Simulation summary

Formula & Symmetry & Functional & Bulk modulus B [GPa] & lab value \\
\hline
orthorhombic AlLiO4Si & Imma, #74 & DFT (r2SCAN) & 183 & - \\
α-AgGaO2 & R-3m & DFT (r2SCAN) & 160 & bulk modulus 172 GPa (delafossite, powder, high-pressure X-ray diffraction) \\
tetragonal Ga2Zr & I4_1/amd, #141 & DFT (r2SCAN) & 108 & - \\
hexagonal CaN2Nd2Se & P6_3/mmc, #194 & DFT (r2SCAN) & 98 & - \\